Zr<sub>2</sub>WHfC<sub>4</sub> [Pmmm], in the HfWTi<sub>2</sub>C<sub>4</sub> lattice by r²SCAN → density of states within about 0.2 eV of the Fermi level 0.280 states/eV per atom
TiTaWRh [F-43m] by GGA-PBEsol (remark: doubtful) → density of states within about 0.2 eV of the Fermi level 0.360 states/eV per atom
CuRuHfSi<sub>2</sub> [I-4m2], +0.75% equibiaxial strain in (001) by TM → density of states within about 0.2 eV of the Fermi level 0.654 states/eV per atom, energy relative to the unstrained cell 1.070 meV/atom, mean in-plane stress, positive in tension 1.761 GPa
ordered GaP<sub>0.5</sub>Sb<sub>0.5</sub> [R3m] by BEEF-vdW → density of states within about 0.2 eV of the Fermi level 0.052 states/eV per atom
niobium subnitride (Nb<sub>2</sub>N) [Pnnm] by optB88-vdW → density of states within about 0.2 eV of the Fermi level 0.495 states/eV per atom
AlRu<sub>3</sub>Ti<sub>2</sub> [P4/mmm], (001) plane strained biaxially by +3.6%, remaining dimensions unchanged by r2SCAN+SOC (remark: doubtful) → density of states within about 0.2 eV of the Fermi level 0.476 states/eV per atom
LaCu2Ga3 [P6/mmm], -1.6% biaxial strain in the (10-10) plane by r²SCAN → density of states within about 0.2 eV of the Fermi level 0.290 states/eV per atom, mean in-plane stress, positive in tension -2.884 GPa
WZrS<sub>2</sub>Te<sub>2</sub> [P3m1] by r2SCAN+rVV10 → density of states within about 0.2 eV of the Fermi level 0.302 states/eV per atom
La2SbTe [R3m] by optB88-vdW → density of states within about 0.2 eV of the Fermi level 0.708 states/eV per atom, mean Fermi velocity 3.112 10⁵ m/s
GaBaSi [P-6m2] by HSE12 → density of states within about 0.2 eV of the Fermi level 0.324 states/eV per atom, mean Fermi velocity 6.513 10⁵ m/s
CuZn<sub>2</sub> [P4/nmm] by WC → density of states within about 0.2 eV of the Fermi level 0.215 states/eV per atom
Hf3Se4Te2 [P-3m1] by r2SCAN+rVV10 → density of states within about 0.2 eV of the Fermi level 0.126 states/eV per atom
ordered CaMgAu<sub>2</sub>Al<sub>0.5</sub>Ga<sub>0.5</sub> [C222], -1.5% equibiaxial strain in (010) by GGA-PBEsol (remark: doubtful) → density of states within about 0.2 eV of the Fermi level 0.408 states/eV per atom
Co2FeAl [Fm-3m] by rMS-RPBEl → density of states within about 0.2 eV of the Fermi level 0.210 states/eV per atom, mean Fermi velocity 7.442 10⁵ m/s, spin polarisation near the Fermi level 96.11 %, largest spin moment on one atom 2.801 μB; vs lab value: CoFe0.5Al0.5 (Pm-3m): ordered moment 2.68 μB (film, 10 nm, for Fe, 300 K, XMCD sum rules)
CoNiZr<sub>4</sub> [I422] by GGA-PBEsol → density of states within about 0.2 eV of the Fermi level 1.148 states/eV per atom
RuNb<sub>2</sub> [P-3m1] by SCAN+rVV10 → density of states within about 0.2 eV of the Fermi level 0.407 states/eV per atom